Simulation summary

compound & symmetry & expt. & functional & volume [Å³ per atom] \\
\hline
AuAg & P-3m1 & - & EAM (force field) & 17.0 \\
monoclinic Cs3KAg2SbAs & #6 & - & MACE-MPA-0 (machine-learned potential) & 39.0 \\
tetragonal FePdNi & #107 & - & DFT (PBEsol) & 12.2 \\
monoclinic AlCu & #11 & AlCu (C2/m): volume 14.03 Å³/atom (diffraction) & r2SCAN meta-GGA & 13.3 \\
NbV7W6 & Pm & - & DFT (PBEsol) & 14.4 \\
monoclinic GeAs2 & #12 & - & r2SCAN meta-GGA & 19.5 \\
BaAu5 & P6/mmm & volume 21.23 Å³/atom (diffraction) & DFT (PBEsol) & 22.4 \\
tetragonal Pd5Au & #123 & - & PET-OMat-S (machine-learned potential) & 15.7 \\
hexagonal NaBeP & #187 & - & HSE06 hybrid DFT & 17.3 \\
orthorhombic Ca2MnO4 & #55 & - & DFT (PBEsol) & 11.5 \\
orthorhombic Ti2C & #62 & - & SevenNet-l3i5 (machine-learned potential) & 13.3 \\
orthorhombic Pt2CuGa & #69 & - & r2SCAN meta-GGA & 14.0 \\
tetragonal Ta4WMo5 & #123 & - & DFT (PBEsol) & 16.2 \\
orthorhombic Cd4OSe3 & #31 & - & r2SCAN meta-GGA & 25.2 \\
HgZn2SSe2 & Cm & - & Stillinger-Weber (force field) & 23.5 \\
tetragonal Rb2TeCl2Br4 & #87 & - & DFT (PBEsol) & 32.8 \\